Simulation summary

Compound  Symmetry  System  Theory  Remark  ω_max(Γ) [cm^-1]  experiment
Zn2Os2LaC  P4/mmm  -  PET-OMat-S (machine-learned potential)  without LO-TO splitting  517  -
Ta2Ca3O3S4  P6_3  -  SevenNet-0 (machine-learned potential)  without LO-TO splitting  778  -
PbP2O6F2  P-3  -  SevenNet-0+D3(BJ) (machine-learned potential)  doubtful: it relaxed to a cell whose proportions differ from the given one's by over 8%; without LO-TO splitting  979  -
LaCoGa5  P4/mmm  -  MACE-MPA-0 (machine-learned potential)  without LO-TO splitting  217  -
Hg2BeSSe2  Cmc2_1  -  PET-MAD-S 1.6 (machine-learned potential)  without LO-TO splitting  534  -
C3H12GaN  R3m  pressurized to 8 GPa  rVV10  without LO-TO splitting  3084  -
BaCaPb  P4/nmm  -  DFT-PBEsol  without LO-TO splitting  188  -
C10H8Cl2F2N2Pt  P-1  pressurized to 1.5 GPa  PET-OMAD-S+D3(BJ) (machine-learned potential)  without LO-TO splitting  3138  -
yttrium phosphate  I4_1/amd  -  DFT-PBEsol  without LO-TO splitting  726  highest zone-centre phonon = 1058 cm⁻¹ (Raman)
carbon disulfide  Pnma  pressurized to 2 GPa  DFT (LDA)  without LO-TO splitting  1543  CS2 (Cmce) at ambient pressure: highest zone-centre phonon = 1530 cm⁻¹ (ATR infrared)
ordered Mg0.25Cd0.5Zn0.25Se  P-42m  -  GAM  without LO-TO splitting  255  -
Ru3Ge  P6_3/mmc  -  DFT-PBEsol  without LO-TO splitting  259  -
Ru6Rh  R-3m  -  DFT-PBEsol  without LO-TO splitting  234  -
NaIn2TiCl6  R-3  -  PET-OMat-S (machine-learned potential)  without LO-TO splitting  275  -
AlFe2Ta  P4/mmm  -  WC  without LO-TO splitting  382  -
Ca2Pb2Sb2Se  I4/mmm  -  WC  without LO-TO splitting  363  -
MnCo4Fe  P6/mmm  -  PET-OMat-S (machine-learned potential)  without LO-TO splitting  296  -
Pb3STe2  Immm  -  DFT-PBEsol  without LO-TO splitting  169  -
UPdZn4  F-43m  -  SevenNet-l3i5 (machine-learned potential)  without LO-TO splitting  276  -
CoRh4Zr5  P4/mmm  -  PET-OMat-S (machine-learned potential)  without LO-TO splitting  201  -
La2BaO2  I4/mmm  -  DFT-PBEsol  without LO-TO splitting  367  -
HgLi2SiSe4  I-42m  -  vdW-DF2  without LO-TO splitting  381  -
Ca2Mg2CsAs3  Pmmm  -  PET-MAD-S 1.6 (machine-learned potential)  without LO-TO splitting  275  -
CO2  Pbcn  at 1.5 GPa  DFT (LDA)  without LO-TO splitting  2427  CO2 (alpha-CO2 (cubic), Pa-3): highest zone-centre phonon = 2344 cm⁻¹ (film, 65 K, infrared transmission spectroscopy)
AgCu2Hf3S8  R-3m  -  PET-OMat-S (machine-learned potential)  without LO-TO splitting  359  -
Ga3VTi4  I4/mmm  -  DFT-PBEsol  without LO-TO splitting  297  -
ZnAu3La4  Pmm2  -  DFT-PBEsol  without LO-TO splitting  141  -
hcp lutetium  -  uniaxial [11-20] strain of +0.75%  SevenNet-l3i5 (machine-learned potential)  without LO-TO splitting  95  -
Hg3PbTe4  P-43m  -  PBEsol+D3(BJ)  without LO-TO splitting  129  -
BiSc2Y2Se3  Cmmm  -  hybrid DFT (HSE06)  without LO-TO splitting  232  -
CuY4O7  C2/m  -  DFT-PBEsol  without LO-TO splitting  603  -
carbon ditelluride  Pbcn  pressurized to 1 GPa  r2SCAN+D3(BJ)  without LO-TO splitting  1128  -